First-principles data

* Al₂GaInP₄ (No. 111), ε_[001] = +1.6%, uniaxial: TM volume per atom 21.4 Å³/atom
* BaSrSnO4 (Cmcm): HSE06 volume per atom 15.6 Å³/atom
* GeHf₃O₈ (No. 215): r2SCAN lattice constant a 5.018 Å, mass density 9.673 g/cc, mean nearest-neighbor separation 1.951 Å
* AuCZr₂ (No. 166): HSE06 formation energy per atom -0.76 eV/atom
* BeZn3Te4 (P-4m2): LDA calculated smallest direct gap 1.721 eV
* H₂Sr₂Te (No. 139): PBEsol lowest optical-branch frequency at the BZ center (negative for an imaginary mode) 89.78 cm-1
* AgF₂H (No. 194), under +1.5% shear between [11̄00] and [0001]: r2SCAN calculated smallest direct gap 2.010 eV
* BaCuSe₃Y (No. 11): r2SCAN volume per atom 27.2 Å³/atom
* Cu₂PS₄ (No. 121): r²SCAN+D3(BJ)-ATM formation energy per atom -0.39 eV/atom
* lead(II) telluride (PbTe) (No. 194), ε_[112̄0] = -1.6%, uniaxial: GFN1-xTB (tight binding) (remark: without LO-TO splitting) ω_max(Γ) 163 cm-1 [observed: unstrained PbTe (rocksalt, Fm-3m): highest zone-centre phonon 31.46 cm⁻¹ (296 K, inelastic neutron scattering)]
* Ga₅InSe₃Te₃ (No. 8): PET-OMAD-S+D3(BJ) (machine-learned potential) Voigt–Reuss–Hill shear modulus 17.87 GPa, E_VRH 44.92 GPa, Poisson's ratio (Voigt–Reuss–Hill average) 0.257
* Ti3Mo3Au2 (R32): WC (remark: doubtful: it includes the strain energy of another functional's geometry) formation energy per atom -0.21 eV/atom
* MgScAg4 (F-43m): HSE06 bulk modulus K 81 GPa
* NbRbS₂ (No. 187): PBEsol on HSE06 bands+SOC one-third of the trace of the electron mobility tensor at 300 K 94.28 cm²/(V s), μ_n (⊥ c, T = 300 K) 140.5 cm²/(V s), 300 K electron mobility along the crystallographic c-axis 1.869 cm²/(V s), p-type carrier mobility at 300 K (orientational average) 237.0 cm²/(V s), basal-plane μ_p at 300 K 259.2 cm²/(V s), μ_h,c (300 K) 192.6 cm²/(V s)
* CsH₂I₄K (No. 97), at 2 gigapascals: r2SCAN volume per atom 33.9 Å³/atom
* AgAl₃As₂Se₂ (No. 115): HSE06 calculated band gap 2.09 eV
* Ge₃S₂Se₂Sn (No. 65): HSE06 (remark: without LO-TO splitting) ω_max(Γ) 224 cm-1
* LuSbSe (No. 139), in the ScSbSe lattice: HSE06 (remark: doubtful: differences from other cells or methods may come from unequal k-meshes, smearings or other settings) lowest optical-branch frequency at the BZ center (negative for an imaginary mode) -66.72 cm-1
* Ag₂AsNi₃ (No. 166): HSE06 DOS near E_F (about ±0.2 eV) 0.433 states/eV per atom
* O₈TiZn₆ (No. 225): WC volume per atom 10.3 Å³/atom
* SnGe4SiN8 (R3m): PET-OMat-S (machine-learned potential) volume per atom 10.5 Å³/atom
* AgIn3P2Se2 (P-4m2): vdW-DF3-opt1 volume per atom 26.7 Å³/atom
* Br₄CsH₂Rb (No. 97): PBEsol formation energy per atom -1.18 eV/atom
* Ti3HfCN3 (P4mm): PBEsol lowest optical-branch frequency at the BZ center (negative for an imaginary mode) 137.0 cm-1, basal-plane resistivity due to electron-phonon scattering at 300 K 22.32 μΩ·cm, c-axis resistivity due to electron-phonon scattering at 300 K 43.37 μΩ·cm, λ 0.687, electron mean free path (EMFP) at 300 K 3.736 nm
* kotulskite (palladium monotelluride), +1% (0001) biaxial strain: HSE06 (remark: without LO-TO splitting) ω_max(Γ) 188 cm-1
* strontium disulfide (SrS₂) (No. 140): HSE06 calculated smallest direct gap 3.031 eV
* silver aluminium sulfide (AgAlS₂) (No. 156): r2SCAN calculated band gap 2.32 eV [observed: AgAlS2 (chalcopyrite, I-42d): band gap 3.13 eV]
* CaGeF4 (Amm2): EV93 electron effective mass 0.62 mₑ
* CN₅Nb₆ (No. 187): SOGGA formation energy per atom -1.21 eV/atom
* Ti3RhZn2 (P4mm): PET-OMat-S (machine-learned potential) formation energy per atom -0.36 eV/atom
* InAlSe2Te (Cm), -1.6% biaxial strain in the (001) plane: r²SCAN+D3(BJ) volume per atom 25.4 Å³/atom
* CaPd₅Si (No. 123): PBEsol lowest optical-branch frequency at the BZ center (negative for an imaginary mode) 84.56 cm-1, basal-plane resistivity due to electron-phonon scattering at 300 K 9.973 μΩ·cm, c-axis resistivity due to electron-phonon scattering at 300 K 9.122 μΩ·cm, λ 0.132, electron mean free path (EMFP) at 300 K 21.27 nm